Compound	Space group	Case	Theory	Remark	Result	expt.
monoclinic cobalt diantimonide	P2₁/c	temperature: 300	r2SCAN+rVV10	without scattering by electrons; metallic, and in good metals electrons carry most of the heat; the lattice part leaves out scattering by electrons, so may be too high	lattice thermal conductivity along the most conductive direction at room temperature (BTE, r2SCAN) 17.86 W/m-K; isotropic average of the lattice thermal conductivity tensor at room temperature without isotopic disorder (phonon Boltzmann equation, r2SCAN meta-GGA) 15.29 W/m-K; κph,a (300 K, r2SCAN BTE) 15.53 W/m-K; κph(300 K) parallel to b from the Peierls–Boltzmann equation at the r²SCAN level 16.49 W/m-K; lattice contribution to the c-axis thermal conductivity at room temperature from Boltzmann transport theory at the r2SCAN level 16.43 W/m-K	-
Li₂MgSiTe₄	I4̄2m	-	a thermal average over PBEsol's bands (fitted to HSE06's, with spin-orbit coupling)	-	m*_cond (electrons, HSE06 bands) 0.431 mₑ	-
RbAgHfTe₃	P2₁/m	-	strained cells' levels (r2SCAN, without spin-orbit coupling)	-	deformation potential constant E1 for electrons 1.2 eV	-
MgCuAl2	Cmcm	-	r2SCAN, with independent particles	-	k (film, λ = 193 nm) 1.95; film RI at 193 nm 0.52	-
Sn4Se4Br	P-3m1	-	r2SCAN+rVV10	-	bulk modulus 36 GPa	-
ω-RuCu₂Al₇(211)	-	-	r2SCAN	-	surface energy γ 1.52 J/m²	-
Al₅Si	P4/mmm	-	phonons alone in r2SCAN, at 300 K	-	mean free path of conduction electrons at room temperature with the r2SCAN meta-GGA 13.7 nm	-
AlSiO₃	P3̄1m	-	r2SCAN	-	electronic part of the relative permittivity at the r²SCAN level 2.95	-
orthorhombic InS	Pnnm	-	HSE06	-	computed minimum direct band gap 2.45 eV	smallest direct gap 2.58 eV (orthorhombic, single crystal, 10 K, optical absorption)
CaMgPd	Pnma	-	PBEsol	-	phonon-limited resistivity along the most conductive direction at room temperature, including spin-orbit coupling 8.17 μΩ·cm; electrical resistivity anisotropy ratio (max/min) including spin-orbit coupling 1.39; Ziman resistivity ρe-ph at T = 77 K with spin-orbit coupling (SOC) 1.58 μΩ·cm; temperature coefficient of the phonon-limited resistivity at room temperature with spin-orbit coupling 0.360 % per K; Drude momentum relaxation time at room temperature including spin–orbit interaction 26.9 fs; PBEsol+SOC intraband plasma frequency 4.40 eV	-
GaAl₂N₃	Cm	-	r2SCAN	-	lattice thermal conductivity along the most conductive direction at room temperature (BTE, r2SCAN) 155.99 W/m-K; r2SCAN gain in phonon thermal conductivity at room temperature with all elements monoisotopic 4.17 %	-
Zn₃BeTe₄	I4̄2m	temperature: 900, bands: hse06, carriers: electrons, doping: 19	AMSET without the carriers' screening of phonons (r2SCAN's bands fitted to HSE06's, with spin-orbit coupling)	-	POP share of the total electron scattering rate at 900 K (pure crystal) 82 %; polar optical phonon scattering rate of electrons in the pure crystal at 900 K 112.5 per ps; n-type electrical conductivity from AMSET at a carrier density of 10¹⁹ cm⁻³ and T = 900 K 42 S/cm; n-type Seebeck coefficient S (10¹⁹ cm⁻³, 900 K, AMSET) -489 μV K⁻¹	-
langbeinite-type Rb₂Ca₂Be₃F₁₂	-	-	r2SCAN	-	electronic part of the relative permittivity at the r²SCAN level 1.90	-
Fe₂WO₆	P4₂/mnm	-	Boltzmann equation in r2SCAN+U	without scattering by spins	κ_lat anisotropy ratio (max/min) at room temperature from BTE calculations using r2SCAN with a Hubbard U correction 1.12; lattice thermal conductivity along the least conductive direction at room temperature (BTE, r2SCAN+U) 6.84 W/m-K; orientation-averaged phonon thermal conductivity at room temperature from r²SCAN+U Boltzmann transport calculations 7.38 W/m-K; κl,avg at room temperature and grain size d = 50 nm from r²SCAN+U 4.3 W/m-K	-
SrIrGa₄	Pmma	-	r2SCAN	-	computed E_gap 0.00 eV	-
Sn3Se4	R-3m	-	optB86b-vdW	-	formation energy -0.40 eV atom⁻¹	-
sodium magnesium hydride	Pnma	-	HSE06	-	computed minimum direct band gap 4.58 eV	-
defect chalcopyrite HgIn₂Te₄	I4̄	-	HSE06	-	computed minimum direct band gap 1.30 eV; computed E_gap with SO coupling 0.99 eV	band gap 0.86 eV, band gap 0.86 eV (defect chalcopyrite (uncertain), 298 K)
Zn₂InCr₃S₈	R3̄m	-	derived from Berry phases for the Born charges (r2SCAN)	-	⟨Z*⟩(In) 3.32 e	-
GdPd₅Al₂	I4/mmm	-	r2SCAN	-	bulk modulus 146 GPa	-
InAsTe₃	C2/m	-	HSE06	-	volume 35.5 Å3/atom	-
Ba₃Sr₃As₂N₂	P6₃/mmc	-	r2SCAN+rVV10	-	volume 27.9 Å3/atom	-
Cs3Tl(SO4)2	P-3m1	-	r2SCAN	-	formation energy -1.86 eV atom⁻¹	-
Mg30CoAlO32	P4/mmm	-	r2SCAN+U	the magnetic order is undecided	total magnetic moment per atom 0.03 Bohr magnetons per atom	-